Simulation summary

According to MEAM (force field), MnNi3 (P6_3/mmc) has a cell volume per atom of 11.3 Å3/atom. Measurements on MnNi3 (Pm-3m) find a volume of 11.60 Å³/atom (diffraction).
At the r2SCAN level, LaCd2SiN (Cmcm) shows a cell volume per atom of 19.9 Å3/atom.
At the PET-OMat-S (machine-learned potential) level, Ti2CdCl4 (C2/m) shows a cell volume per atom of 27.3 Å3/atom.
At the EAM (force field) level, Pd8Cu3 (C2/m) shows a cell volume per atom of 14.1 Å3/atom.
According to r2SCAN, Tl3ErV2O8 (P-3m1) has a cell volume per atom of 16.9 Å3/atom.
At the HSE06 level, LiSc4Ir2 (R-3m) shows a cell volume per atom of 19.1 Å3/atom.
According to PBEsol, SnCd2S2Se (I4mm) ((110) in-plane biaxial strain of -0.75%) has a cell volume per atom of 21.7 Å3/atom.
At the EAM (force field) level, Pd2Pt7AuAg (Cm) shows a cell volume per atom of 15.1 Å3/atom.
According to MACE-MPA-0 (machine-learned potential), AuAlSiSe4 (I-4) has a cell volume per atom of 24.9 Å3/atom.
According to HSE06, D019 WCo3 ((0001) in-plane biaxial strain of -2.4%) (remark: doubtful) has a cell volume per atom of 11.1 Å3/atom. In the lab, unstrained WCo3 (P63/mmc) shows a volume of 11.69 Å³/atom (diffraction).
At the r²SCAN+D3(BJ) level, InSe (C2/m) (+1% uniaxial deformation along [100]) (remark: doubtful: it relaxed to a cell whose proportions differ from the given one's by over 8%) shows a cell volume per atom of 26.7 Å3/atom.
At the PBEsol level, B2 PdCu shows a cell volume per atom of 13.0 Å3/atom. When it is measured, the volume is 13.34 Å³/atom (diffraction).
At the r2SCAN level, Na4Si3Ge (Pmm2) shows a cell volume per atom of 23.9 Å3/atom.
According to PBEsol, BeCuGaS3 (Cc) has a cell volume per atom of 16.8 Å3/atom.
According to r2SCAN, MgHg4Se2Te3 (I-4m2) has a cell volume per atom of 32.8 Å3/atom.
At the TM level, La2GaAl2Ge (P-6m2) shows a cell volume per atom of 23.3 Å3/atom.